First-principles data

Task: estimate the DFT-r2SCAN result for AgCsBr3 (#221).
Answer: magnetization M 0.0 Bohr magnetons per atom

Task: estimate the DFT-HSE06 result for cesium arsenide (#63).
Answer: calculated band-gap energy 1.1 eV

Q: What does vdW-DF-cx give for TlBr (P-6m2)?
A: The magnetization M is 0.0 Bohr magnetons per atom.

Q: What does DFT-r2SCAN give for Pb2Pd (#140)?
A: The volumetric mass density is 12.15 g cm⁻³, the energy above the lowest-energy combination of other phases is 0 meV per atom, the cohesive energy is 3.45 eV/atom and the electronic DOS g(E_F) is 0.53 per eV per atom.

Q: What does DFT-HSE06 give for SnSr2 (#225)?
A: The calculated smallest direct gap is 0.89 eV.

Q: What does DD-r2SCANH give for lithium fluorosulfonate (#173)?
A: The difference between the lowest direct and fundamental band gaps (E_dir − E_g) in DD-r2SCANH is 0.03 eV.

Task: estimate the DFT-PBE result for anti-CdI2-type Ti2O (P-3m1).
Answer: calculated band-gap energy 0.0 eV

Task: estimate the DFT-PBE result for Pt2La2Sb (#127).
Answer: volumetric mass density 10.47 g cm⁻³, energy above the lowest-energy combination of other phases 41 meV per atom, cohesive energy 5.58 eV/atom and electronic DOS g(E_F) 0.73 per eV per atom

Q: What does r2SCAN+rVV10 give for cubic mercury telluride (#216)?
A: The formation enthalpy is -0.2 eV/atom.
As measured, it has a formation enthalpy of -33.9 kJ/mol, or -0.176 eV/atom (298 K).

Task: estimate the DFT-r2SCAN result for GaCu2BSe4 (#82).
Answer: volumetric mass density 5.63 g cm⁻³, energy above the lowest-energy combination of other phases 36 meV per atom and cohesive energy 3.74 eV/atom

Task: estimate the HSE06+D3 result for bismuth zinc titanate (#38).
Answer: calculated band-gap energy 3.8 eV

Q: What does DFT-PBE give for Ga2Os4MoTa (#123)?
A: The magnetization M is 0.0 Bohr magnetons per atom.

Q: What does DFT-r2SCAN give for NbTiSrRbO6 (#31)?
A: The calculated band-gap energy is 2.7 eV.

Task: estimate the DFT-r2SCAN result for yttrium borate (#62).
Answer: volumetric mass density 4.09 g cm⁻³, energy above the lowest-energy combination of other phases 44 meV per atom and cohesive energy 7.10 eV/atom

Task: estimate the DFT-r2SCAN result for IO2 (P21/c).
Answer: mean atomic volume 17 Å^3/atom
Experiment gives it a volume of 16.22 Å³/atom (298 K, diffraction).

Q: What does DFT-r2SCAN give for W17Nb3 (#160)?
A: The mean atomic volume is 16 Å^3/atom.

Task: estimate the DFT-PBE result for delafossite cuprous chromite.
Answer: mean atomic volume 11 Å^3/atom
In the lab, it shows a volume of 10.91 Å³/atom (diffraction).

Q: What does DFT-r2SCAN give for VNiK2F6 (#225)?
A: The volumetric mass density is 3.74 g cm⁻³, the energy above the lowest-energy combination of other phases is 75 meV per atom and the cohesive energy is 4.49 eV/atom.

Task: estimate the BEEF-vdW result for FeO2H2F (#5).
Answer: magnetization M 0.0 Bohr magnetons per atom

Q: What does r2SCAN+U give for VBrCl (#109)?
A: The magnetization M is 0.0 Bohr magnetons per atom.

Task: estimate the DFT-r2SCAN result for AlNaS2 (#96).
Answer: formation enthalpy -1.4 eV/atom

Q: What does r2SCANh give for Sn2Mg2SbP3 (#5)?
A: The mean atomic volume is 27 Å^3/atom.

Task: estimate the r2SCAN+U result for VCrO3 (#161) (remark: the magnetic order is undecided).
Answer: magnetization M 0.0 Bohr magnetons per atom

Q: What does DFT-r2SCAN give for Pb13In2Nb2S3 (#187)?
A: The mean atomic volume is 27 Å^3/atom.

Q: What does r2SCAN+rVV10 give for La4P3 (#166)?
A: The magnetization M is 0.0 Bohr magnetons per atom.

Task: estimate the DFT-r2SCAN result for Ga2IrNi4Li3 (#166).
Answer: volumetric mass density 8.60 g cm⁻³, cohesive energy 3.85 eV/atom and electronic DOS g(E_F) 0.34 per eV per atom

Task: estimate the r2SCAN+U result for Cr2MoO6H (#31).
Answer: magnetization M 0.7 Bohr magnetons per atom

Q: What does DFT-r2SCAN give for Be2Pd (#139) (without spin polarization)?
A: The volumetric mass density is 6.70 g cm⁻³, the cohesive energy is 4.25 eV/atom and the electronic DOS g(E_F) is 0.31 per eV per atom.

Task: estimate the DFT-HSE06 result for BiPbTe2Br (#166).
Answer: calculated smallest direct gap 1.59 eV

Task: estimate the optB86b-vdW result for LiOH·H2O (#36).
Answer: calculated band-gap energy 5.0 eV

Q: What does DFT-r2SCAN give for Mo2Fe2Bi2O13 (#149) (remark: the magnetic order is undecided)?
A: The largest atomic magnetic moment is 3.79 μB, the saturation magnetisation μ_0M_s is 0.08 T and the lowest energy among non-FM spin configurations, referenced to FM is -54.3 meV per magnetic atom.

Q: What does DFT-HSE06 give for ScAgSeS (#160)?
A: The calculated smallest direct gap is 2.76 eV, the volumetric mass density is 4.87 g cm⁻³ and the energy above the lowest-energy combination of other phases is 5 meV per atom.